Simulation summary

DFT-LDA gives Pt2Mo-type VNi2 in Immm (-1.5% biaxial strain in the (100) plane) a calculated band gap of 0.00 eV.

r2SCAN meta-GGA predicts that vacancy-ordered double perovskite Rb2WCl6 in Fm-3m (-2% (111) biaxial strain) has a density of states within about 0.2 eV of the Fermi level of 1.135 states/eV per atom.

PBE+D3(BJ) gives delafossite copper indium oxide a volume of 14.2 Å³ per atom. Measurements on it find a volume of 13.60 Å³/atom (diffraction).

rev-vdW-DF2 predicts that trigonal NiAl2 in P-3m1 (under uniaxial strain of -1.6% in the [0001] direction) has a volume of 13.7 Å³ per atom.

GFN1-xTB (tight binding) gives wurtzite gallium(III) phosphide (+0.75% (0001) biaxial strain) an energy relative to the unstrained cell of 1.218 meV/atom and a mean in-plane stress, positive in tension of 1.137 GPa.

MACE-MPA-0 (machine-learned potential) predicts that K2SbNbO6 in Pmm2 (remark: without LO-TO splitting) has a highest zone-center phonon frequency of 748 cm⁻¹.

DFT (PBEsol) gives cubic TaNbMn4 in F-43m a calculated band gap of 0.00 eV.

r2SCAN meta-GGA gives cubic YAg3B in Pm-3m a density of states within about 0.2 eV of the Fermi level of 0.374 states/eV per atom.

PBEsol+U predicts that ZnTe in F-43m has a bulk modulus of 51 GPa. Experiment gives it a bulk modulus of 50 GPa.

DFT (PBE) predicts that HfTaC2 in P4/mmm (on the lattice of TiTaC2) has a mean distance to the nearest neighbour of 2.204 Å and a mean distance from the Hf site to its 6 nearest neighbours of 2.207 Å.

PET-MAD-S 1.6 (machine-learned potential) predicts that tetragonal CdPbBi2 in P-4m2 (remark: doubtful: it relaxed to a cell whose proportions differ from the given one's by over 8%) has a lowest optical phonon at the zone centre (negative if imaginary) of 17.77 cm⁻¹.

DFT (PBEsol) predicts that rhombohedral ZrRuN2 in R-3m (under uniaxial strain of -3% in the [11-20] direction) has a lattice constant c of 13.39 Å, a density of 8.955 g/cm³, a mean distance to the nearest neighbour of 2.153 Å, a shortest distance from Ru to its first shell of neighbours of 2.129 Å, a longest distance from Ru to its first shell of neighbours of 2.153 Å and a mean transverse strain of 0.936 %.

DFT (PBEsol) predicts that WMoN2 in P3m1 (-4.5% biaxial strain in the (0001) plane) has a density of states within about 0.2 eV of the Fermi level of 0.378 states/eV per atom.

r2SCAN+rVV10 predicts that SbFeO3 in R3m has a net magnetic moment of 0.00 μB per atom.

DFT (PBE) gives orthorhombic W3TeO12 in Pmmm a density of 6.454 g/cm³, a mean distance to the nearest neighbour of 1.912 Å, a lattice constant a of 3.829 Å, a lattice constant b of 5.411 Å, a lattice constant c of 10.82 Å and a mean distance from the Te site to its 6 nearest neighbours of 1.913 Å.

SevenNet-0 (machine-learned potential) gives monoclinic Mg5Cu2O7 in C2/m a shear modulus (Hill average) of 52.57 GPa, a Young's modulus (Hill average) of 142.5 GPa, a Poisson's ratio (Hill average) of 0.355, a longitudinal speed of sound in a polycrystal of 7.242 km/s, a transverse speed of sound in a polycrystal of 3.433 km/s and an elastic Debye temperature of 541.3 K.

GLLB-SC gives Zn5HgSTe5 in Cm a mean electron effective mass of 0.12 electron masses.

DFT (PBEsol) predicts that monoclinic Ge3Si3N8 in Cc has a formation energy of -0.71 eV per atom.

PET-MAD-S 1.6 (machine-learned potential) predicts that rhombohedral Ge7SeTe6 in R3 has a lowest optical phonon at the zone centre (negative if imaginary) of 63.37 cm⁻¹.

r2SCAN meta-GGA gives monoclinic Sn4Ge2Se3Te3 in P2/m (4 GPa) a lattice constant a of 7.257 Å, a lattice constant b of 4.194 Å, a lattice constant c of 10.32 Å, a density of 6.555 g/cm³ and a mean distance to the nearest neighbour of 2.943 Å.

RPBE predicts that HfMoN2 in P-6m2 has a density of states within about 0.2 eV of the Fermi level of 0.644 states/eV per atom.

CHGNet 0.3.0 (machine-learned potential) predicts that cubic NiCo2S4 (nickel cobalt sulfide) in Fd-3m (+1.5% (001) biaxial strain) has an energy relative to the unstrained cell of 1.209 meV/atom and a mean in-plane stress, positive in tension of 0.925 GPa.

revTPSS predicts that rhombohedral ZrTiGe2 in R-3m (uniaxial [0001] strain of +1.6%, laterally clamped) has a density of states within about 0.2 eV of the Fermi level of 0.278 states/eV per atom.

rev-vdW-DF2 gives WMo3Te8 in Pmm2 (+1% biaxial strain in the (010) plane) an energy relative to the unstrained cell of 2.442 meV/atom and a mean in-plane stress, positive in tension of 1.490 GPa.